Simulation summary

Fe2 Ge2 Y1 in I4/mmm by r2SCAN -> cell volume per atom 16.7 Å³/atom
Ba1 F4 Sn1 in P4/nmm by PBE -> cell volume per atom 19.2 Å³/atom
I2 Mg1 O8 in P2 by r2SCAN -> cell volume per atom 12.3 Å³/atom
Sb3 Te1 U5 in P63/mcm by PBE -> cell volume per atom 26.0 Å³/atom
Ca1 H1 Ru1 Si1 in P4/nmm by r2SCAN -> cell volume per atom 16.5 Å³/atom
Mg(ClO4)2 in C2/m by r2SCAN -> cell volume per atom 13.9 Å³/atom; vs lab value: Mg(ClO4)2 (P21/c): volume = 12.82 Å³/atom (296 K, diffraction)
MnNi2As in Fm-3m by r2SCAN -> cell volume per atom 12.3 Å³/atom
La2 N2 S2 Zr1 in I4/mmm by r²SCAN+rVV10 -> cell volume per atom 19.0 Å³/atom
TlCo3O6 in C2/m by r²SCAN+U -> cell volume per atom 11.1 Å³/atom
Be1 F3 Li1 in I41/a by r²SCAN0 -> cell volume per atom 8.5 Å³/atom
Cs2 S3 Te1 Zn3 in C2/m by r²SCAN+rVV10 -> cell volume per atom 27.3 Å³/atom
Bi1 S6 Y3 in Pm by r²SCAN+D4 -> cell volume per atom 26.8 Å³/atom
Co1 O5 Sr4 in R-3m by r²SCAN+U -> cell volume per atom 17.6 Å³/atom
HfZrO2F4 in Imm2 by r2SCAN -> cell volume per atom 13.0 Å³/atom
Cl11 I4 Mn2 Na11 in I-4m2 by r²SCAN+U+rVV10 -> cell volume per atom 25.6 Å³/atom
Rb2CuCl4 in Cmce by r2SCAN -> cell volume per atom 28.6 Å³/atom; vs lab value: volume = 28.70 Å³/atom (diffraction)
B1 Re2 Ta1 in Pnma by PBE -> cell volume per atom 13.3 Å³/atom
Bi1 K1 Mg4 P2 in R-3m by r²SCAN+rVV10 -> cell volume per atom 25.8 Å³/atom
Ag1 I5 Li4 in R3m by HSEsol -> cell volume per atom 32.3 Å³/atom
LiCdVF6 in P-31c by r²SCAN+rVV10 -> cell volume per atom 11.9 Å³/atom
Ga3 Pt5 in Cmmm by PBE -> cell volume per atom 15.3 Å³/atom; vs lab value: volume = 14.74 Å³/atom (diffraction)
BeCO3 in P-6 by HSE06 -> cell volume per atom 17.5 Å³/atom
Ag1 Sc1 Se2 in Pccn by r²SCAN+rVV10 -> cell volume per atom 22.3 Å³/atom
F6 H2 Li1 Mn1 in P1 by r²SCAN+rVV10 -> cell volume per atom 10.2 Å³/atom